## cubic double perovskite barium yttrium niobate, +2.4% equibiaxial strain in (001)
DFT (PBEsol) results
average volume per atom: 15.4 Å^3/atom
experimental value: unstrained Ba2YNbO6 (Fm-3m): volume = 14.99 Å³/atom (diffraction)

## ditantalum silicide [I4/mcm], uniaxial strain ε = +1.6% along [110]
DFT (PBEsol) results
DOS within ~0.2 eV of EF: 0.557 states/eV per atom
strain energy: 3.770 meV per atom
uniaxial stress (+ tensile, − compressive): 4.840 GPa

## MgFePd6 [P4/mmm]
PET-OMat-S (machine-learned potential) results
ΔEf: -0.30 eV atom⁻¹

## TaZnAl2 [P4/mmm]
DFT (PBEsol) results
remark: without LO-TO splitting
top zone-centre optical mode: 341 cm^-1

## BaNiBiO6 [P312], on the lattice of BaPtBiO6
r2SCAN meta-GGA results
mean nearest-neighbour distance: 2.017 Å
average distance from the Ni site to its 6 nearest neighbors: 1.893 Å

## vanadium(IV) sulfide [P63mc]
DFT-LDA results
remark: doubtful: it includes the strain energy of another functional's geometry
ΔEf: -1.05 eV atom⁻¹

## Sn3Pb3Se2Te4 [Cm]
r2SCAN+rVV10 results
mass per unit volume: 7.280 g/cc
mean nearest-neighbour distance: 3.084 Å
lattice parameter a: 23.15 Å
lattice parameter b: 4.458 Å
lattice parameter c: 7.719 Å
β (conventional cell): 109.5 deg

## Rb2PbCl4 [C2/m]
r2SCAN meta-GGA results
mh* (harmonic average over directions): 2.067 m_0